3R beta-CuCNS in R3m / DFT (r2SCAN) / unit-cell parameter a: 3.786 Å / length of lattice vector c: 16.38 Å [experimental value: a = 3.856, c = 16.453 Å (β, 3R, single crystal, X-ray diffraction)]
Hf2RuZn(110) in P4/mmm, No. 123, film thickness 9.1 Å / r2SCAN+SOC / work function: 4.31 eV
wolframite-type MgWO4, Ti_{W} center, 1 out of 8 / RS-DDH (remark: doubtful) / calculated largest spacing between adjacent energy levels near the Fermi level: 2.947 eV [experimental value: undoped MgWO4 (P2/c): band gap 4.95 eV (77 K, excitation threshold of thermally stimulated luminescence)]
CuGe in P63/mmc, No. 194 / PET-OMAD-S (machine-learned potential) / E_form: 0.03 eV per atom